tetragonal Y2PCl3 in P4/mmm (under uniaxial strain of +1% in the [110] direction) was studied in PBEsol, where its lattice parameter a equals 5.487 angstrom, its c equals 5.229 angstrom, its D_calc equals 3.324 g/cm^3, its ⟨dNN⟩ equals 2.658 angstrom, its minimum first-shell distance around Y equals 2.615 angstrom and its longest Y–X distance (X = first-shell neighbor) equals 2.744 angstrom.
hexagonal GeSb4Te7 in P-3m1 (+1.5% biaxial strain in the (0001) plane) was studied in rev-vdW-DF2, where its lattice parameter a equals 4.367 angstrom, its c equals 23.27 angstrom, its D_calc equals 6.275 g/cm^3, its ⟨dNN⟩ equals 3.049 angstrom, its minimum first-shell distance around Sb equals 3.039 angstrom and its longest Sb–X distance (X = first-shell neighbor) equals 3.204 angstrom. Experiment gives unstrained GeSb4Te7 (hexagonal layered 12-layer stack, P-3m1) a = 4.24, c = 23.8 Å (powder X-ray diffraction). Experiment gives unstrained GeSb4Te7 (trigonal, P-3m1) a density of 6.503 g/cm³ (calculated from lattice parameters).
cubic perovskite potassium metaniobate was studied in PBEsol, where its lattice parameter a equals 3.986 angstrom, its D_calc equals 4.719 g/cm^3 and its ⟨dNN⟩ equals 2.158 angstrom. Experiment gives it a = 4.007 Å (cubic perovskite) and a density of 4.634 g/cm³ (cubic perovskite, calculated from crystal structure).
monoclinic IrRhCo2 in Cm was studied in PBEsol, where its lattice parameter a equals 8.580 angstrom, its b lattice parameter equals 2.623 angstrom, its c equals 4.400 angstrom, its D_calc equals 14.11 g/cm^3, its ⟨dNN⟩ equals 2.523 angstrom and its β (conventional cell) equals 100.9 °.
tetragonal ThAu2Al2 in P4/nmm (+1.5% biaxial strain parallel to (110)) was studied in r2SCAN, where its lattice parameter a equals 4.400 angstrom, its c equals 10.57 angstrom, its D_calc equals 11.04 g/cm^3, its ⟨dNN⟩ equals 2.709 angstrom, its minimum first-shell distance around Th equals 3.302 angstrom and its longest Th–X distance (X = first-shell neighbor) equals 3.467 angstrom.
tetragonal GeScSbSe4 in I-4m2 (under uniaxial strain of +1.2% in the [001] direction) was studied in PBEsol, where its lattice parameter a equals 5.550 angstrom, its c equals 11.07 angstrom, its D_calc equals 5.407 g/cm^3, its ⟨dNN⟩ equals 2.729 angstrom, its minimum first-shell distance around Ge equals 2.775 angstrom and its longest Ge–X distance (X = first-shell neighbor) equals 2.869 angstrom.
Within PBEsol, CuCo2BiO4 in C2/m (at 10 GPa) is found to have a lattice parameter a of 12.54 angstrom, a b lattice parameter of 2.885 angstrom, a c of 4.743 angstrom, a D_calc of 8.871 g/cm^3, a ⟨dNN⟩ of 1.937 angstrom and a minimum first-shell distance around Cu of 2.100 angstrom.
rhombohedral ordered CoGe0.25Si0.75 in R3 (P = 1.5 GPa) was studied in PBE, where its lattice parameter a equals 6.307 angstrom, its c equals 7.784 angstrom, its D_calc equals 7.294 g/cm^3, its ⟨dNN⟩ equals 2.328 angstrom, its minimum first-shell distance around Si equals 2.316 angstrom and its longest Si–X distance (X = first-shell neighbor) equals 2.793 angstrom.
Within PBEsol, hexagonal-diamond germanium in P6_3/mmc is found to have a lattice parameter a of 4.007 angstrom, a c of 6.602 angstrom, a D_calc of 5.254 g/cm^3, a ⟨dNN⟩ of 2.458 angstrom, a minimum first-shell distance around Ge of 2.458 angstrom and a longest Ge–X distance (X = first-shell neighbor) of 2.472 angstrom. Experiment gives Ge (P63/mmc) a = 3.986, c = 6.577 Å (nanostructure, synchrotron X-ray diffraction). Experiment gives Ge (diamond, Fd-3m) a density of 5.36 g/cm³ (293 K).
cubic Li2AuGa in F-43m (P = 5 GPa) was studied in r2SCAN, where its lattice parameter a equals 6.046 angstrom, its D_calc equals 8.434 g/cm^3 and its ⟨dNN⟩ equals 2.618 angstrom. In the lab, Li2AuGa (F-43m) at ambient pressure shows a = 6.188 Å.
Within r2SCAN, NaAlSi2O6 jadeite (-1.5% biaxial strain parallel to (001)) is found to have a lattice parameter a of 9.286 angstrom, a b lattice parameter of 8.428 angstrom, a c of 5.245 angstrom, a D_calc of 3.417 g/cm^3, a ⟨dNN⟩ of 1.703 angstrom and a minimum first-shell distance around Si of 1.589 angstrom. In the lab, NaAlSi2O6 (C2/c) shows a = 9.428, b = 8.565, c = 5.226 Å (single crystal, single-crystal X-ray diffraction, on the paper's own axes). In the lab, unstrained NaAlSi2O6 (pyroxene (jadeite), C2/c) shows a density of 3.32 g/cm³.
Within PBEsol, cubic perovskite barium ruthenium trioxide in Pm-3m is found to have a lattice parameter a of 3.971 angstrom, a D_calc of 7.594 g/cm^3 and a ⟨dNN⟩ of 2.150 angstrom. Experiment gives it a = 4.006 Å (powder X-ray diffraction).
orthorhombic titanium monosilicide (TiSi) in Cmmm (under uniaxial strain of +1% in the [100] direction) was studied in PBE, where its lattice parameter a equals 3.694 angstrom, its b lattice parameter equals 4.158 angstrom, its c equals 3.806 angstrom, its D_calc equals 4.315 g/cm^3, its ⟨dNN⟩ equals 2.652 angstrom and its minimum first-shell distance around Ti equals 2.652 angstrom. When unstrained TiSi (yeite, FeB type, Pnma) is measured, the density is 4.24 g/cm³ (single crystal, calculated from EBSD cell and empirical formula).
Within PBEsol, orthorhombic ScVGe4 in F222 is found to have a lattice parameter a of 5.019 angstrom, a b lattice parameter of 8.587 angstrom, a c of 8.822 angstrom, a D_calc of 6.751 g/cm^3 and a ⟨dNN⟩ of 2.635 angstrom.
Within PBE, La2YLuO6 in Pm (-3.6% uniaxial strain along [010]) is found to have a lattice parameter a of 6.037 angstrom, a b lattice parameter of 3.718 angstrom, a c of 6.680 angstrom, a D_calc of 7.063 g/cm^3, a ⟨dNN⟩ of 2.294 angstrom and a minimum first-shell distance around Y of 2.220 angstrom.
orthorhombic HfWO5 in Pmn2_1 was studied in r2SCAN, where its lattice parameter a equals 3.836 angstrom, its b lattice parameter equals 3.925 angstrom, its c equals 13.21 angstrom, its D_calc equals 7.388 g/cm^3, its ⟨dNN⟩ equals 1.889 angstrom and its minimum first-shell distance around Hf equals 1.969 angstrom.
rhombohedral TlInP2 in R3m was studied in PBEsol, where its lattice parameter a equals 4.203 angstrom, its c equals 20.58 angstrom, its D_calc equals 6.029 g/cm^3 and its ⟨dNN⟩ equals 2.560 angstrom.
Within PBEsol, monoclinic FeTaO2Se2 in P2/m (under uniaxial strain of +1.5% in the [001] direction) is found to have a lattice parameter a of 5.596 angstrom, a b lattice parameter of 3.061 angstrom, a c of 5.716 angstrom, a D_calc of 7.511 g/cm^3, a ⟨dNN⟩ of 2.169 angstrom and a minimum first-shell distance around Fe of 2.146 angstrom.
Within r2SCAN+D3(BJ), GaBNAs in P-6m2 (at 1.5 GPa) is found to have a lattice parameter a of 3.257 angstrom, a c of 7.131 angstrom, a D_calc of 4.294 g/cm^3, a ⟨dNN⟩ of 1.881 angstrom, a minimum first-shell distance around B of 1.881 angstrom and a longest B–X distance (X = first-shell neighbor) of 1.881 angstrom.
hexagonal Ta3AlC2 in P6_3/mmc (+3.6% biaxial strain parallel to (0001)) was studied in r2SCAN, where its lattice parameter a equals 3.200 angstrom, its c equals 18.66 angstrom, its D_calc equals 11.91 g/cm^3, its ⟨dNN⟩ equals 2.323 angstrom, its minimum first-shell distance around Al equals 2.847 angstrom and its longest Al–X distance (X = first-shell neighbor) equals 3.200 angstrom. Experimentally, unstrained Ta3AlC2 (MAX phase, P63/mmc) has a = 3.09, c = 19.15 Å. Experimentally, unstrained Ta3AlC2 (P63/mmc) has a density of 12.2 g/cm³ (theoretical density from lattice parameters).
GeYSbS4 in I-4m2 (at 1 GPa) was studied in PBEsol, where its lattice parameter a equals 5.395 angstrom, its c equals 10.65 angstrom, its D_calc equals 4.410 g/cm^3, its ⟨dNN⟩ equals 2.667 angstrom, its minimum first-shell distance around Ge equals 2.625 angstrom and its longest Ge–X distance (X = first-shell neighbor) equals 2.698 angstrom.
trigonal CoPdNi in P3m1 (+1.5% biaxial strain parallel to (11-20)) was studied in PBEsol, where its lattice parameter a equals 2.612 angstrom, its c equals 6.290 angstrom, its D_calc equals 10.14 g/cm^3, its ⟨dNN⟩ equals 2.472 angstrom, its minimum first-shell distance around Co equals 2.427 angstrom and its longest Co–X distance (X = first-shell neighbor) equals 2.656 angstrom.
Within PBEsol, L10 PdHg is found to have a lattice parameter a of 3.023 angstrom, a c of 3.734 angstrom, a D_calc of 14.94 g/cm^3 and a ⟨dNN⟩ of 2.838 angstrom. When it is measured, a = 3.026, c = 3.702 Å (X-ray diffraction) and the density is 15.09 g/cm³ (potarite, tetragonal, from X-ray cell).
orthorhombic Na3AlCSe in Ima2 (-1% biaxial strain parallel to (001)) was studied in PBEsol, where its lattice parameter a equals 5.675 angstrom, its b lattice parameter equals 12.55 angstrom, its c equals 6.645 angstrom, its D_calc equals 2.623 g/cm^3, its ⟨dNN⟩ equals 2.424 angstrom and its minimum first-shell distance around Se equals 2.668 angstrom.